r2SCAN run on Hg4S2SeTe (P3m1) (remark: without LO-TO splitting) finished: highest optical phonon frequency at Γ = 268 cm⁻¹
r2SCAN run on Lu3HfPd4 (Cm) (remark: without LO-TO splitting) finished: highest optical phonon frequency at Γ = 162 cm⁻¹
PBEsol run on GaAl2As3 (Immm) (remark: without LO-TO splitting) finished: highest optical phonon frequency at Γ = 244 cm⁻¹
HSE06 run on LiBC4As4 (P-43m) (remark: without LO-TO splitting) finished: highest optical phonon frequency at Γ = 1380 cm⁻¹
vdW-DF3-opt2 run on Cs2LiRhCl6 (P-3m1) (remark: without LO-TO splitting) finished: highest optical phonon frequency at Γ = 349 cm⁻¹
LDA run on Pb3SnSeTe3 (P4/mmm), +1% biaxial strain in the (001) plane (remark: without LO-TO splitting) finished: highest optical phonon frequency at Γ = 123 cm⁻¹
SevenNet-0 (machine-learned potential) run on Ni5Al4Si (P4/mmm) (remark: without LO-TO splitting) finished: highest optical phonon frequency at Γ = 320 cm⁻¹
HSE06 run on LaSc3S4 (Pm-3m) (remark: without LO-TO splitting) finished: highest optical phonon frequency at Γ = 386 cm⁻¹
HSE06 run on Rh4GaAlSn2 (Pmmm) (remark: without LO-TO splitting) finished: highest optical phonon frequency at Γ = 282 cm⁻¹
r2SCAN run on MgScZn (P-62m) (remark: without LO-TO splitting) finished: highest optical phonon frequency at Γ = 284 cm⁻¹
SevenNet-0 (machine-learned potential) run on VCo3Al2 (P4/mmm), cell parameters taken from ZrCo3Al2 (remark: without LO-TO splitting) finished: highest optical phonon frequency at Γ = 263 cm⁻¹
SevenNet-l3i5 (machine-learned potential) run on Ni5AuSn6 (R-3) (remark: without LO-TO splitting) finished: highest optical phonon frequency at Γ = 238 cm⁻¹
PET-OMat-S (machine-learned potential) run on BaCaSi4 (P-3m1) (remark: without LO-TO splitting) finished: highest optical phonon frequency at Γ = 414 cm⁻¹
r2SCAN run on Ti2Pt2NiCuAl2 (P-4m2), -2% uniaxial strain along [001] (remark: without LO-TO splitting) finished: highest optical phonon frequency at Γ = 349 cm⁻¹
r2SCAN run on RbNaCdF6 (P312), +1.5% shear strain between [11-20] and [0001] (remark: without LO-TO splitting) finished: highest optical phonon frequency at Γ = 457 cm⁻¹
PBEsol run on HgZnSe2 (Cm), at 4 GPa (remark: without LO-TO splitting) finished: highest optical phonon frequency at Γ = 242 cm⁻¹
r²SCAN+D3(BJ) run on Mo3S3Se2Te (Cm), under biaxial strain of +0.75% in the (001) plane (remark: without LO-TO splitting) finished: highest optical phonon frequency at Γ = 424 cm⁻¹
MACE-MPA-0+D3(BJ) (machine-learned potential) run on Zn2HfO4 (C2/m), +1% biaxial strain in (010), no Poisson relaxation (remark: without LO-TO splitting) finished: highest optical phonon frequency at Γ = 693 cm⁻¹
PBEsol run on ScLiSe2 (R3m) (remark: without LO-TO splitting) finished: highest optical phonon frequency at Γ = 417 cm⁻¹
r²SCAN+D3(BJ) run on 2H-tungsten diselenide (P63/mmc), +4.5% shear, axes [11-20] and [0001] (remark: without LO-TO splitting) finished: highest optical phonon frequency at Γ = 312 cm⁻¹; vs measured: unstrained WSe2 (P63/mmc): highest zone-centre phonon = 310 cm⁻¹ (resonant Raman scattering)
PET-OMat-S (machine-learned potential) run on CaCu2Al (P63/mmc) (remark: without LO-TO splitting) finished: highest optical phonon frequency at Γ = 327 cm⁻¹
r2SCAN run on Sc5Ga3N8 (Immm) (remark: without LO-TO splitting) finished: highest optical phonon frequency at Γ = 661 cm⁻¹
PBEsol run on Mn2FeSi (P4/mmm) (remark: without LO-TO splitting) finished: highest optical phonon frequency at Γ = 397 cm⁻¹
r2SCAN run on monoclinic hafnia (P21/c), +1.5% shear, axes [100] and [010] (remark: without LO-TO splitting) finished: highest optical phonon frequency at Γ = 772 cm⁻¹; vs measured: unstrained HfO2 (monoclinic, P21/c): highest zone-centre phonon = 774 cm⁻¹ (highest Raman-active mode, Raman spectroscopy)
r2SCAN run on CsSnGaF6 (P1), -3.6% [001] uniaxial strain (remark: doubtful; without LO-TO splitting) finished: highest optical phonon frequency at Γ = 572 cm⁻¹
r2SCAN run on KAg2SbSe3S (Cm) (remark: doubtful: it relaxed to a cell whose proportions differ from the given one's by over 8%; without LO-TO splitting) finished: highest optical phonon frequency at Γ = 355 cm⁻¹
PET-MAD-S 1.6 (machine-learned potential) run on RuIn2 (Fddd), at 3 GPa (remark: without LO-TO splitting) finished: highest optical phonon frequency at Γ = 221 cm⁻¹
r2SCAN run on Rb2SCl4IBr (I4), cell parameters taken from K2SCl4IBr (remark: without LO-TO splitting) finished: highest optical phonon frequency at Γ = 333 cm⁻¹
r2SCAN run on strontium hafnate (R3c), cell parameters taken from SrTiO3 (remark: without LO-TO splitting) finished: highest optical phonon frequency at Γ = 975 cm⁻¹
PBEsol run on Mg3TaN3 (Cmcm), under biaxial strain of -1% in the (100) plane (remark: without LO-TO splitting) finished: highest optical phonon frequency at Γ = 844 cm⁻¹
MACE-MPA-0 (machine-learned potential) run on ScIrSn (F-43m) (remark: without LO-TO splitting) finished: highest optical phonon frequency at Γ = 154 cm⁻¹
PBEsol run on TaNb5Ir2 (I4/mmm) (remark: without LO-TO splitting) finished: highest optical phonon frequency at Γ = 236 cm⁻¹